## InAs, (110)-oriented slab, approximately 11 Å thick
DFT-LDA results
E_vac − E_CBM: 4.4 eV

## Al4Sr in I4/mmm, #139, Zr-for-Sr substitution, 1-in-5 replacement
optB88-vdW results
remark: doubtful: it includes the strain energy of another functional's geometry
substitution energy: 2.2 eV

## ordered Mg0.5Cd0.5Al1.5Ga0.5O4 in R3m, #160
GGA-PBEsol results
remark: doubtful
hole eff. mass (directional harmonic avg.): 1.227 m_0

## MoNbSe3Te in P3m1, #156, Fe-for-Nb substitution, 1-in-4 replacement
rev-vdW-DF2 results
substitution energy: 1.0 eV

## Bi5SbTe9 in Cm, #8
DFT-LDA results
calculated Eg: 0.3 eV

## Mg6Se2STe3 in P-62m
DFT-LDA results
remark: doubtful: it includes the strain energy of another functional's geometry
E_mix (ref. Mg2STe and Mg2SeTe, both P-6m2): -0.243 meV atom⁻¹

## Co3NiSi8 in Cmmm, #65
GGA-PBEsol results
lattice parameter a: 7.539 angstrom
b-axis length: 10.64 angstrom
lattice constant c: 3.758 angstrom

## Ga2S3(100) surface in Imm2, #44, 9.1 Å slab
HSE results
ionization energy: 6.7 eV

## AlGaNP(11-20) surface in P3m1, #156, 3.5 Å slab
optB86b-vdW results
remark: doubtful: it includes the strain energy of another functional's geometry
surface formation energy: 0.6 J/m^2

## ordered PbS0.6Se0.2Te0.2(11-20) surface in R3m, #160, 8.6 Å slab
MACE-MPA-0 (machine-learned potential) results
surface formation energy: 0.2 J/m^2

## NiCoB2(010) surface in Amm2, #38, 8.8 Å slab
GGA-PBE results
electronic density of states near the Fermi level (within about 0.2 eV): 0.531 states/eV per atom

## PtSnSe4 in P2/m, #10
r2SCAN+rVV10 results
cell volume per atom: 24 Å³ per atom

## HfBaS3(11-20) surface in P3m1, #156, 6.7 Å slab
GGA-PBE results
remark: doubtful: it includes the strain energy of another functional's geometry
surface formation energy: -0.1 J/m^2

## rutile-type SiO2(100) surface, 10.5 Å slab
GGA-PBEsol results
surface formation energy: 1.3 J/m^2
expt.: SiO2 (amorphous): mean surface energy 0.27 J/m² (surface enthalpy)

## AgLiCl2 in R-3m, #166
GGA-PBEsol results
calculated Eg: 2.4 eV

## Zn2STe in R3m, Ga substituting for Zn (next to 3 S and 1 Te), 25% Ga
GGA-PBEsol results
lattice parameter a: 4.162 angstrom
lattice constant c: 19.45 angstrom
average distance from the dopant site to its 4 nearest neighbors: 2.516 angstrom
relative change in volume per atom: 3.808 %

## BiSnSbTe4 in R3m, #160, atomically thin sheet, 2-layer slab
HSE06@PBE results
calculated direct band gap: 0.703 eV

## In3GaSe4 in P3m1, neutral H interstitial, 32-atom cell
PBE+D3(BJ) results
calculated max. energy gap near EF: 0.453 eV
calculated occupied-unoccupied gap: 0.000 eV

## Bi2InSbTe6, Pb substituting for Bi (site 1 of 2) in a sheet, 1 in 4
GGA-PBE results
remark: doubtful: the moment doesn't fit the electron count, so bands are partly filled on this k-mesh
total spin magnetic moment of the cell: 0.778 μB
largest single-site spin moment (m_max): 0.119 μB

## calcite-type MnCO3, neutral C vacancy, supercell size: 40 atoms
r2SCAN+rVV10 results
calculated max. energy gap near EF: 1.119 eV
calculated occupied-unoccupied gap: 0.000 eV

## β-V2Mn2O7
LDA+U results
remark: not the ground state
cell volume per atom: 12 Å³ per atom
expt.: volume 12.85 Å³/atom (diffraction)

## ordered Ge0.25Si0.75(001) surface in C2/m, #12, 20.0 Å thick hydrogen-passivated film
r²SCAN results
ionization energy: 4.8 eV

## 2H-AlAuO2(10-10) surface, 5.1 Å slab
HSE06@PBE results
calculated Eg: 1.3 eV

## ordered Sc0.6In0.2Ga0.2N in Cm, #8
GGA-PBE results
mean high-frequency relative permittivity: 9.799